{"compound": "orthorhombic GaAl4As5(100) slab", "space_group": "Imm2, No. 44", "system": "6.0 Å thin film", "method": "DFT (PBE)", "remark": "doubtful: it includes the strain energy of another functional's geometry", "γ_surf [J m-2]": 0.73}
{"compound": "monoclinic ZrTiO4", "space_group": "C2/m, No. 12", "method": "DFT (PBE)", "formation energy from the elements [eV/atom]": -3.25, "observed": "ZrTiO4 (alloy, Pbcn): formation enthalpy -2024 kJ/mol, or -3.497 eV/atom (298 K, oxide-melt solution calorimetry)"}
{"compound": "trigonal AgInSe2(11-20) slab", "space_group": "P3m1, No. 156", "system": "8.6 Å thin film", "method": "PBE+D3(BJ)", "VBM depth below vacuum [eV]": 5.49}
{"compound": "monoclinic InS", "space_group": "C2/m, No. 12", "system": "2D form, 1 monolayer", "method": "r2SCAN+D4", "VBM depth below vacuum [eV]": 5.98}